[PBE] trigonal YbMg2SbBi in P3m1, No. 156, uniaxial ε_[0001] = -2.25%, ε⊥ = 0 (remark: doubtful): distance from magnesium to the furthest atom in its first coordination sphere = 3.355 Å
[AM05] LiPb2O6I in Fm-3m, +1.5% biaxial strain in the (111) plane (remark: doubtful): reciprocal of the direction-averaged inverse hole effective mass = 1.737 m0
[LDA] cubic Co in Fm-3m, No. 225: cell volume per atom = 10 Å³/atom; vs measured: volume = 11.13 Å³/atom (291 K, diffraction)
[PBEsol] monoclinic InCu7O4 in P2/m, No. 10, pressure: 8 GPa (remark: doubtful): distance from oxygen to the furthest atom in its first coordination sphere = 1.859 Å, dilatation ΔV/V = -11.61 %
[PBE] tetragonal ZrPbS in P4/nmm, No. 129 (remark: doubtful): total DOS at the Fermi energy = 0.382 states/eV per atom
[rSCAN] RhNiCu in I4mm, +2% biaxial strain in the (001) plane, other dimensions held: theoretical VBM–CBM gap = 0.0 eV
[PET-OMAD-S (machine-learned potential)] cubic MgLiSn in F-43m, No. 216: enthalpy of formation = -0.1 eV/atom
[PBE] hexagonal LiCaP in P-62m, No. 189: effective mass of electrons = 0.35 m0
[SevenNet-0 (machine-learned potential)] tetragonal BaLa2Cu2O6 in I4/mmm, No. 139 (remark: without LO-TO splitting): highest phonon wavenumber at q = 0 (without LO–TO splitting) = 521 cm^-1
[r²SCAN] tetragonal GaScO3 in I4/mcm, No. 140: cell volume per atom = 12 Å³/atom
[PBEsol] monoclinic SnSi5 in P21/m, No. 11, +2% equibiaxial strain in (001): cell volume per atom = 23 Å³/atom
[r²SCAN] monoclinic PbRu3O8 in C2/m, No. 12, ε_[001] = -3%, uniaxial: near-Fermi-level density of states (DOS, window half-width ≈ 0.4 eV) = 0.543 states/eV per atom